Computed values

When SnZnO3 (C2/m) (shear strain of +0.75% between the [100] and [010] directions) is calculated with DFT-LDA, the electron effective mass is 0.13 m_e.

We ran DFT (PBEsol) on SnTiSr2O6 (I4/m) and found that its electron effective mass is 0.60 m_e.

We ran rev-vdW-DF2 on Mo3WO12 (Pm) and found that its electron effective mass is 0.95 m_e.

We ran LAK on CrMoO6 (Amm2) and found that its electron effective mass is 0.98 m_e.

We ran DFT-LDA on GaYSrO4 (I4mm) (at 16 GPa) and found that its electron effective mass is 0.54 m_e.

We ran PW91 on MgPb4Se3Te2 (R3m) and found that its electron effective mass is 0.21 m_e.

When a nanosheet of Mo2S3Se (+1.5% uniaxial strain along the shortest lattice vector) is calculated with DFT (PBEsol), the electron effective mass is 0.48 m_e.

We ran DFT (PBE) on ZnMgO2 (P3m1) (at 10 GPa) and found that its electron effective mass is 0.27 m_e.

We ran mBJ on Al6GaBAs8 (P-42m) and found that its electron effective mass is 0.21 m_e.

When alpha-Ga2O3 (R-3c) (-2.4% uniaxial strain along [11-20]) is calculated with DFT (PBEsol), the electron effective mass is 0.23 m_e. Measurements on Ga2O3 (alpha (corundum, rhombohedral), R-3c) find an electron mass of 0.297 m_e (film, in the basal plane, infrared ellipsometry).

We ran DFT (PBEsol) on NbTaK2O6 (P4/mmm) (shear strain of +2.4% between the [100] and [001] directions) (remark: doubtful) and found that its electron effective mass is 0.39 m_e.

When CdZnSSe (Pmm2) (at 1 GPa) is calculated with LDA (VWN), the electron effective mass is 0.09 m_e.

We ran SCAN on GaB3N3P (Pmm2) (remark: doubtful) and found that its electron effective mass is 0.61 m_e.

We ran DFT (PBEsol) on HfCe2O6 (P-3m1) (remark: doubtful) and found that its electron effective mass is 4.85 m_e.

We ran DFT (PBEsol) on Al2YLaO6 (I-42m) and found that its electron effective mass is 0.63 m_e.

We ran PW91 on a nanosheet of CdF2 (biaxially strained in plane by +2%) and found that its electron effective mass is 0.56 m_e.

When Zn2MgSe3 (P3m1) is calculated with PBEsol+D3(BJ), the electron effective mass is 0.11 m_e.

When rock-salt SrSe (uniaxially strained by +2.4% along [001]) is calculated with PBE+D3(BJ) (remark: doubtful), the electron effective mass is 0.39 m_e.

When Al2Si2O7 (Fd-3m) (at 6 GPa) is calculated with DFT (PBEsol), the electron effective mass is 0.37 m_e.

When MgGeSn2O6 (R3) is calculated with PBE+U, the electron effective mass is 0.80 m_e.

When Al2GaScN4 (P-42m) (shear strain of +1.5% between the [001] and [100] directions) is calculated with DFT (PBE), the electron effective mass is 0.31 m_e.

When Pb2AlBiO6 (Fm-3m) is calculated with r2SCAN meta-GGA, the electron effective mass is 0.24 m_e.

We ran DFT (PBEsol) on YAgSTe (R3m) (remark: doubtful) and found that its electron effective mass is 1.03 m_e.

When ZnPbS2 (R-3m) (ε_biax = -3% in the (0001) plane) is calculated with rev-vdW-DF2, the electron effective mass is 0.18 m_e.